Simulation summary

Crystal & Symmetry & System & Functional & Remark & Result & measured \\
\hline
H$_2$MgO$_2$ & C2/m & fixed H$_2$MnO$_2$ cell & PBE0 & - & theoretical band gap 6.43 eV & - \\
Cd$_2$InVO$_6$ & C2/m & +1% [001] uniaxial strain & PBEsol & - & volume 11.7 Å³/atom & - \\
ScInAl2O6 & P-3m1 & - & PBEsol & - & energy of formation -2.84 eV/atom & - \\
CaNi$_4$PbSi$_2$ & P$\bar{6}$m2 & - & PBEsol & - & energy of formation -0.37 eV/atom & - \\
SnSi$_2$O$_6$ & C2 & -2% [100] uniaxial strain & PBE & - & theoretical smallest direct gap 3.784 eV & - \\
WTe$_2$ & - & sheet, ε = +3% along the shortest lattice translation, zero transverse strain & PBE & - & ionization energy 4.76 eV & - \\
InGa3Al2N6 & P3m1 & +2.25% biaxial strain in the (0001) plane, other dimensions held & PBE & - & mean electron mass 0.16 m_e & - \\
PdBi & Fm$\bar{3}$m & - & MACE-MPA-0 (machine-learned potential) & - & volume 23.4 Å³/atom & PdBi (P63/mmc): volume = 22.04 Å³/atom (diffraction) \\
WHfO4 & Cmmm & - & PBEsol & - & density of states within about 0.2 eV of the Fermi level 0.699 states/eV per atom & - \\
PbO & P4$_2$/mmc & - & PBEsol & - & bulk modulus 63 GPa & PbO (massicot, Pbcm): bulk modulus = 22.7 GPa (single crystal, isothermal, single-crystal XRD compression) \\
CdTe$_5$ & Pmna & - & PET-OMat-S (machine-learned potential) & doubtful: it includes the strain energy of another functional's geometry & energy of formation 0.07 eV/atom & - \\
CoNiSi$_4$ & P4/mmm & -3.6% biaxial (001) strain at constant perpendicular cell length & PBE & - & density of states within about 0.2 eV of the Fermi level 0.166 states/eV per atom; energy relative to the unstrained cell 43.81 meV/atom; mean in-plane stress, positive in tension -16.27 GPa & - \\
Pb$_2$Cd & I4/mmm & fixed Pb$_2$In cell & PBE & doubtful & density of states within about 0.2 eV of the Fermi level 0.541 states/eV per atom & - \\
LiI & Fm-3m & - & PBE+D3(BJ) & - & mean electronic relative permittivity 4.332; long-wavelength refractive index (mean over directions) 2.081; birefringence (extraordinary less ordinary index) 0.000 & electronic permittivity = 3.8, refractive index = 1.955 (at 589.3 nm) \\
Hf$_2$S$_3$O & P2$_1$ & +2.4% isotropic strain within the (001) plane & PBE & - & longest distance from O to its first shell of neighbours 2.128 Å; strain normal to the (001) plane -1.780 % & - \\
SrAuAs & P63/mmc & +1.5% biaxial strain in the (10-10) plane & r2SCAN & - & lowest optical phonon at the zone centre (negative if imaginary) 47.67 cm⁻¹ & - \\
InGa$_3$P$_2$Sb$_2$ & R3m & - & LAK & doubtful: it includes the strain energy of another functional's geometry & energy of formation -0.34 eV/atom & - \\
Cr2O3 & R-3c & +2.25% uniaxial strain along [11-20], other dimensions held & PBEsol & - & theoretical band gap 1.40 eV & unstrained Cr2O3 (eskolaite, R-3c): band gap = 3.5 eV \\
wurtzite MgTe & P63mc & at 1.5 GPa & PBE & without LO-TO splitting & top optical phonon 267 cm-1 & - \\
ordered As$_2$Se$_{0.5}$S$_{0.5}$ & Pc & - & r2SCAN & doubtful: it includes the strain energy of another functional's geometry & energy of formation 0.10 eV/atom & - \\
NaNi$_2$O$_3$ & C2/m & - & r2SCAN & - & largest spin moment on one atom 1.500 μB & - \\
Janus SnSSe & P3m1 & - & LDA & - & mean electron mass 0.28 m_e & - \\
RuNiPt$_2$ & P4/mmm & - & PBE & - & energy of formation 0.12 eV/atom & - \\
Cs$_2$Pb$_2$Br$_3$I$_3$ & Pmmm & at 0.5 GPa & HSE06@PBE & - & theoretical band gap 1.53 eV & Cs2Pb2Br3I3 (alloy, Pnma): band gap = 2.17 eV (film, 295 K, optical absorption) \\
YSc$_2$InN$_4$ & Pmm2 & - & WC & - & hole mass (harmonic mean over directions) 0.385 m_e & - \\
ordered Li$_{0.8}$Na$_{0.2}$F & I4/mmm & - & PBEsol & - & lattice constant a 2.984 Å; lattice constant c 20.53 Å; density 2.648 g/cm³; mean distance to the nearest neighbour 1.969 Å; shortest distance from Li to its first shell of neighbours 1.929 Å; longest distance from Li to its first shell of neighbours 2.222 Å & - \\
Zn$_6$TeSe$_5$ & R32 & - & PBE & - & volume 20.5 Å³/atom & - \\
EuBi$_3$ & P4/mmm & -0.75% isotropic strain within the (001) plane & r2SCAN & - & theoretical band gap 0.00 eV & - \\
CuZn2AlSe4 & I-42m & - & LDA & - & volume 21.3 Å³/atom & - \\
ZrNbGe$_2$ & Immm & - & PBEsol & doubtful: it includes the strain energy of another functional's geometry & energy of formation -0.48 eV/atom & - \\
CdSiO$_3$ & Pmn2$_1$ & - & HSE06 & - & theoretical smallest direct gap 3.422 eV & CdSiO3 (P21/c): band gap = 5.1 eV (powder, 10 K, synchrotron UV-VUV luminescence excitation edge) \\
Ba$_2$Ti$_2$N$_3$F$_3$ & Cm & +1.6% isotropic strain within the (010) plane & PBE & - & volume 15.5 Å³/atom & - \\